Computed values

With DFT-HSE06, we obtain for 4BS (Pb₅SO₈) a calculated minimum direct band gap of 3.364 eV. Experiment gives C30H12O4 (P-1) an optical gap of 2.2 eV (film, UV-vis absorption onset). With non-SCC DFTB+LJ (tight binding), we obtain for C₃₀H₁₂O₄ (P1̄) (at 6 GPa) a calculated minimum direct band gap of 1.859 eV. Calculations on Al₈N₄AsP₃ (Cm) (+2.25% [010] uniaxial strain) with TPSSh yield a calculated minimum direct band gap of 0.762 eV. Calculations on Sr₂HgAsSb (Cmc2₁) (biaxially strained by +1% in the (001) plane, cell otherwise fixed) with GW (G0W0@r2SCAN) yield a calculated minimum direct band gap of 0.384 eV.